Compound	Space group	Case	measured	Functional	Mean atomic volume [Å³/atom]
C12H10As2Te2	P1	-	-	r2SCAN+D3(BJ)	14
La2CoAg	P21/m	+1.5% uniaxial strain along [010]	-	PBEsol	24
TiAu2	I4/mmm	-0.75% biaxial strain in the (110) plane	unstrained TiAu2 (I4/mmm): volume 16.74 Å³/atom (diffraction)	MACE-MPA-0 (machine-learned potential)	17
orthorhombic Mo₅Ge	Cmmm, #65	-	-	BEEF-vdW	16
TaNi6Ge	P4/mmm	-	-	r²SCAN	12
trigonal TaMo₃Se₆Te₂	P3m1, #156	-	-	rev-vdW-DF2	22
monoclinic C₆H₄ClNO	P2₁, #4	under biaxial strain of +2% in the (100) plane	-	r2SCAN+D4	12
orthorhombic WMoIrCu	Pmm2, #25	-1% uniaxial strain parallel to [010]	-	r²SCAN	14
monoclinic AgGa₂S₃I	Cm, #8	-	-	r²SCAN	25
La2Si2O7	C2/m	-	La2Si2O7 (P-1): volume 13.17 Å³/atom (diffraction)	PBEsol	15
monoclinic C₂N₄O₄Te₃	C2/c, #15	-1.2% uniaxial strain parallel to [010]	-	HSE06+D3	19
CCl3F3Si	C2/m	+1.6% uniaxial strain along [100]	unstrained CCl3F3Si (C2/m): volume 21.24 Å³/atom (diffraction)	rVV10	20
Cu3As	Pm-3m	-	Cu3As (P-3c1): volume 13.48 Å³/atom (diffraction)	r2SCAN-L	24
Ba3SrCu4O8	Cm	+3% biaxial strain in the (010) plane	-	MACE-MPA-0 (machine-learned potential)	17
trigonal IrPt₄Ag₃	P3m1, #156	-	-	PET-OMat-S (machine-learned potential)	16
Li5HF4	R-3m	+3% biaxial strain in the (0001) plane	-	SG4	9
C20H10N4S2	P-1	-	-	r2SCAN+rVV10	11
trigonal AuPd₂CuSn₂	P3m1, #156	-	-	PBEsol	17
cubic Fe₁₁Si₅	Pm3̄m, #221	-	-	PBEsol	10
NbCr3Al2C2	P3m1	-1% biaxial strain in the (0001) plane	-	HISS	11
Cr2S3Se	P3m1	+0.5% biaxial strain in the (0001) plane	-	r2SCAN+rVV10	17
cubic Cr₃Pd	Pm3̄n, #223	-	-	SCAN+rVV10	12
orthorhombic Ni₃Au₂Ga	Cmmm, #65	-	-	PBEsol	13
triclinic C₄₀H₆₀N₂O₆	P1̄, #2	under 2 GPa pressure	C40H60N2O6 (P-1) at ambient pressure: volume 8.25 Å³/atom (120 K, diffraction)	rVV10	7
Zr4SiN5	R-3m	-	-	r²SCAN	11
trigonal AsS	P3̄m1, #164	-	AsS (P21/c): volume 25.06 Å³/atom (diffraction)	rVV10	22
HfZrTa2N4	R3m	-	-	r²SCAN	11
Cd5ZnS3Se3	P3m1	-	-	PBEsol	26
MoWAl10	P312	-	-	r²SCAN	15
rhombohedral MgZn₆S₇	R3m, #160	-	-	PET-OMAD-S (machine-learned potential)	20
Co4Al3Si	R3	-	-	PET-OMat-S (machine-learned potential)	12
Cd2HgS2Se	Imm2	-	-	PBEsol	26